1. AuCu3-type TmPt3: r2SCAN+D3 enthalpy of formation -1.18 eV/atom; vs experiment: formation enthalpy = -364 kJ/mol (give or take 0.022, by direct synthesis calorimetry)
2. zinc-blende HgSe [F-43m]: HSE06+D3 volume 28.2 Å³/atom; vs experiment: volume = 27.98 Å³/atom (diffraction)
3. titanite (CaTiSiO5) [C2/c, monoclinic]: RPBE G_iso 69.2 GPa, effective isotropic Young modulus Y 172 GPa, isotropic Poisson ratio ν 0.244, elastic tensor component C11 152 GPa, elastic tensor component C12 69.1 GPa, elastic tensor component C13 54.9 GPa
4. AgBiP2Se6 [R-3]: SCAN lattice parameter a 6.692 Å, unit cell dimension c 41.218 Å; vs experiment: a = 6.644, c = 39.636 Å (powder X-ray diffraction)
5. AgVO2(IO3)2 [Pccn, orthorhombic], structure from r2SCAN relaxation: HSE06 computed smallest direct band-gap energy Eg,dir 2.72 eV
6. Ta3N5 [Cmcm], on the r2SCAN structure: B3LYP computed smallest direct band-gap energy Eg,dir 2.84 eV
7. bertrandite (Be4Si2O7(OH)2): LDA lattice parameter a 8.595 Å, lattice constant b 14.894 Å, unit cell dimension c 4.510 Å; vs experiment: a = 8.713, b = 15.268, c = 4.568 Å (diffraction, on the paper's own axes)
8. AlSb: BLYP highest Γ-point phonon frequency including LO-TO splitting 308 cm-1, ωLO(q → 0) 308 cm-1; vs experiment: zone-centre LO phonon = 340 cm⁻¹ (zincblende)